First-principles data

Lu2Ge2O7 (space group C2/m) by r2SCAN meta-GGA => shear modulus 56 GPa, Young's modulus 148 GPa
Bi3SbSe6 (space group P21/m, no. 11) by r2SCAN+rVV10 => volume 29.2 Å³/atom
BaGa(BO3)F2 (space group P63/m, no. 176) by r2SCAN meta-GGA => energy of formation -3.05 eV/atom
SrRh2Ga3 (space group Cmcm, no. 63) by anisotropic Eliashberg theory in r2SCAN => superconducting temperature by anisotropic Eliashberg theory in r2SCAN, with any correction for spin-orbit coupling 0.1 K
CaGeO3 perovskite (space group Pnma, no. 62) by r2SCAN+rVV10 => volume 10.3 Å³/atom; vs measured: volume = 10.32 Å³/atom (diffraction)
Cu2Sc2O5 (space group Pna21, no. 33) by r2SCAN+U => bulk modulus 156 GPa
chalcopyrite LiGaTe2 by r2SCAN with the gap of HSE06, with independent particles => film's extinction coefficient k at 248 nm 1.57, film's refractive index n at 248 nm 2.76
SC16 GaAs by r2SCAN meta-GGA => bulk modulus 68 GPa; vs measured: GaAs (F-43m): bulk modulus = 76 GPa (polycrystal, 298 K)
double perovskite NiMnSc2O6 by r2SCAN meta-GGA => bulk modulus 203 GPa
GdVO4 (space group I41/a), (001) surface by r2SCAN meta-GGA => ionization energy 7.45 eV
Fe2GeO5 (space group P-1, no. 2) by r2SCAN+U => computed least direct gap 2.23 eV
Ba2Ti6O11N2 (space group Cm, no. 8) by r2SCANh => computed least direct gap 2.99 eV, computed band gap with spin-orbit coupling 2.94 eV, density 4.75 g/cm³, energy above competing phases 14 meV/atom